Computed values

Crystal  Symmetry  Case  Functional  Result  measured
SnHfSe4  -  sheet  PBEsol  a 3.731 Å; length of lattice vector b 6.619 Å; mean NN distance 2.674 Å; vertical distance between the top and bottom atoms 3.167 Å; mean Hf–neighbor distance (6 nearest neighbors) 2.672 Å  -
tetragonal SnSi2  I-4m2  -  r2SCAN  a 4.103 Å; cell parameter along the c axis 17.54 Å; crystal density 3.933 g cm⁻³; mean NN distance 2.493 Å; mean Sn–neighbor distance (4 nearest neighbors) 2.573 Å  -
tetragonal Al7CuRu8  I4/mmm  Zn_Al defect (site 2 of 3), on 1 of 14 sublattice sites  r2SCAN  a 8.435 Å; cell parameter along the c axis 5.939 Å; mean dopant–neighbour distance over the 8 closest atoms 2.585 Å; volume change per atom 0.076 %  -
Ag4SO  P-43m  -  PBE  a 5.110 Å  -
trigonal Ga3InSe3S  P3m1  -  PBE+D3(BJ)  a 3.794 Å; cell parameter along the c axis 16.13 Å  -
orthorhombic W2Si3Ge  Amm2  -  PBE  a 4.607 Å; length of lattice vector b 4.611 Å; cell parameter along the c axis 7.970 Å; crystal density 10.29 g cm⁻³; mean NN distance 2.627 Å; separation of the closest pair of atoms 2.603 Å  -
Hf3ZrSi4Se2S2  Cm  -  PBEsol  a 7.045 Å; length of lattice vector b 7.045 Å; cell parameter along the c axis 8.965 Å  -
tetragonal Cu3YBa2O8  P4/mmm  Eu_Ba defect, on 1 of 4 sublattice sites  PBE  a 3.890 Å; cell parameter along the c axis 11.61 Å; mean dopant–neighbour distance over the 8 closest atoms 2.585 Å; volume change per atom -1.214 %  -
Ga5AlP5As  P1  -  PBEsol  a 3.862 Å; length of lattice vector b 6.811 Å; cell parameter along the c axis 10.21 Å; crystal density 4.036 g cm⁻³; mean NN distance 2.310 Å; mean Al–neighbor distance (4 nearest neighbors) 2.414 Å  -
orthorhombic Ba2OI2  Ibam  Se_I defect, doped with 25% selenium  PBE  a 7.710 Å; length of lattice vector b 13.79 Å; cell parameter along the c axis 6.774 Å; mean dopant–neighbour distance over the 10 closest atoms 3.802 Å; volume change per atom -3.086 %  -
monoclinic ReMo3S5Se3  Pm  -  PBE+D3(BJ)  a 5.495 Å; length of lattice vector b 3.166 Å; cell parameter along the c axis 12.35 Å  -
zinc-blende AlN  -  Zn_Al defect, doped with 12.5% zinc  PBE  a 4.430 Å; mean dopant–neighbour distance over the 4 closest atoms 2.011 Å; volume change per atom 1.972 %  -
BiTaS4  P-6m2  -  PBE+D3(BJ)  a 3.461 Å; cell parameter along the c axis 12.30 Å  -
rhombohedral CdGeP2  R3m  -  PBEsol  a 4.011 Å; cell parameter along the c axis 19.64 Å; crystal density 4.497 g cm⁻³; mean NN distance 2.362 Å; separation of the closest pair of atoms 2.254 Å  CdGeP2 (chalcopyrite, I-42d): density 4.48 g/cm³
monoclinic SbNbSe4  P2/m  -  PBE+D3(BJ)  a 5.814 Å; length of lattice vector b 3.669 Å; cell parameter along the c axis 6.777 Å; crystal density 6.098 g cm⁻³; mean NN distance 2.625 Å; conventional-cell β 92.05 deg  -
orthorhombic PtTiSi  Pnma  -  PBE  a 6.374 Å; length of lattice vector b 3.816 Å; cell parameter along the c axis 7.397 Å  a = 6.336, b = 3.802, c = 7.337 Å (powder XRD, on the paper's own axes)